{"compound": "orthorhombic RhSr2O2S2", "space_group": "No. 44", "system": "+3% (001) biaxial strain, out-of-plane dimension fixed", "method": "MACE-MPA-0 (machine-learned potential)", "remark": "doubtful: it relaxed to a cell whose proportions differ from the given one's by over 8%", "elastic strain energy [meV per atom]": 15.30, "average in-plane stress (tensile positive) [GPa]": 3.919}
{"compound": "FeCoPt", "space_group": "Imm2", "system": "-1% uniaxial strain along [010]", "method": "CHGNet 0.3.0 (machine-learned potential)", "remark": "doubtful: it relaxed to a cell whose proportions differ from the given one's by over 8%", "elastic strain energy [meV per atom]": 0.093, "uniaxial tensile stress (negative in compression) [GPa]": -0.088}
{"compound": "monoclinic lead tin titanium oxide (Pb2SnTiO6)", "space_group": "No. 14", "system": "+1.5% (001) biaxial strain", "method": "DFT-LDA", "m_e* [m₀]": 0.53}
{"compound": "orthorhombic lead zirconate titanate 50/50 (Pb2ZrTiO6)", "space_group": "No. 38", "method": "GGA-PBEsol", "hole conductivity effective mass (directional harmonic mean) [m₀]": 0.549}
{"compound": "hexagonal ScYH6O6", "space_group": "No. 174", "method": "GGA-PBE", "average volume per atom [Å3/atom]": 8.4}
{"compound": "trigonal yttrium scandium indium nitride (Y3Sc2InN6)", "space_group": "No. 156", "method": "r2SCAN meta-GGA", "m_e* [m₀]": 0.36}
{"compound": "phenacite-type trigermanium tetranitride", "system": "uniaxial strain ∥ [0001]: +1.5%", "method": "GGA-PBEsol", "unit cell dimension a [Å]": 8.067, "cell parameter along the c axis [Å]": 3.144, "density [g/cm^3]": 5.133, "average nearest-neighbor distance ⟨d_NN⟩ [Å]": 1.850, "shortest Ge–X distance (X in the first shell) [Å]": 1.843, "distance from germanium to the furthest atom in its first coordination sphere [Å]": 1.859, "experiment": "unstrained Ge3N4 (phase not stated): density = 5.25 g/cm³ (300 K); unstrained Ge3N4 (β, P63/m): a = 8.028, c = 3.077 Å"}
{"compound": "trigonal ordered Sn0.5Si0.5O2", "space_group": "No. 164", "method": "MACE-MPA-0+D3(BJ) (machine-learned potential)", "lowest zone-center optical phonon frequency (negative if imaginary) [cm^-1]": -239.1}
{"compound": "Ge2ZrSnO6", "space_group": "R3m", "system": "+1% biaxial strain in the (10-10) plane", "method": "B3LYP", "computed band gap [eV]": 3.98}
{"compound": "AgAuB2C2", "space_group": "P-3m1", "method": "rev-vdW-DF2", "average volume per atom [Å3/atom]": 11.2}
{"compound": "24R-zinc monosulfide", "system": "+3% (11-20) biaxial strain", "method": "GGA-PBE", "hole conductivity effective mass (directional harmonic mean) [m₀]": 0.403, "elastic strain energy [meV per atom]": 13.77, "average in-plane stress (tensile positive) [GPa]": 3.724, "experiment": "unstrained ZnS (phase not stated): hole mass = 0.58 m_e"}
{"compound": "monoclinic ZrHfGe2Si2", "space_group": "No. 5", "system": "keeping the HfTiGe2Si2 lattice", "method": "GGA-PBE", "average nearest-neighbor distance ⟨d_NN⟩ [Å]": 2.637, "mean distance d_avg of the 10 nearest atoms from the Zr site [Å]": 2.809}
{"compound": "trigonal calcium tin lead chloride (CaSnPbCl6)", "space_group": "No. 149", "system": "+1.2% (0001) biaxial strain", "method": "optB88-vdW", "computed E_g (direct) [eV]": 2.825}
{"compound": "TaNb2V2N5", "space_group": "R3m", "system": "at 4 GPa", "method": "GGA-PBE", "electronic density of states near the Fermi level (within about 0.2 eV) [states/eV per atom]": 0.633}
{"compound": "bismuth sulphide (Bi2S3)", "system": "2D form", "method": "HSE06@PBE", "computed band gap [eV]": 1.70}
{"compound": "monoclinic ordered W0.75Mo0.25Si2", "space_group": "No. 12", "method": "SevenNet-0 (machine-learned potential)", "average volume per atom [Å3/atom]": 13.7}
{"compound": "rhombohedral lithium bismuthate (LiBiO3)", "space_group": "No. 167", "method": "GGA-PBEsol", "remark": "without LO-TO splitting", "top zone-centre optical mode [cm^-1]": 620}
{"compound": "rhombohedral bismuth antimonide (Bi3Sb5)", "space_group": "No. 160", "method": "r2SCAN meta-GGA", "remark": "doubtful: it includes the strain energy of another functional's geometry", "formation enthalpy [eV/atom]": 0.00}
{"compound": "monoclinic NbTaScLuO8", "space_group": "No. 3", "system": "+4.5% (010) biaxial strain, out-of-plane dimension fixed", "method": "GGA-PBEsol", "hole conductivity effective mass (directional harmonic mean) [m₀]": 1.931, "elastic strain energy [meV per atom]": 57.19, "average in-plane stress (tensile positive) [GPa]": 16.04}
{"compound": "alpha-cobaltous sulfate", "system": "AFM, alternating (001) planes", "method": "r2SCAN+rVV10", "magnetic moment [μB/atom]": 0.00}
{"compound": "rhombohedral Nb2Zr2Pb2SrO12", "space_group": "No. 166", "method": "LAK", "remark": "doubtful: it includes the strain energy of another functional's geometry", "formation enthalpy [eV/atom]": -2.90}
{"compound": "rhombohedral lead bismuth tin oxide (PbBi2SnO6)", "space_group": "No. 155", "method": "MACE-MPA-0 (machine-learned potential)", "formation enthalpy [eV/atom]": -1.26}
{"compound": "orthorhombic tridymite (silicon(IV) oxide)", "space_group": "No. 20", "method": "GGA-PBEsol", "computed E_g (direct) [eV]": 5.549, "experiment": "SiO2 (P42/mnm): optical gap = 8.75 eV (single crystal, 290 K, optical absorption threshold)"}
{"compound": "cubic scandium monogermanide (ScGe)", "space_group": "No. 225", "method": "DFT-LDA", "electronic density of states near the Fermi level (within about 0.2 eV) [states/eV per atom]": 0.827, "Fermi-surface average of v_F [10⁵ m/s]": 5.301, "C11 [GPa]": 207.7, "C12 [GPa]": 23.40, "C44 [GPa]": -14.13}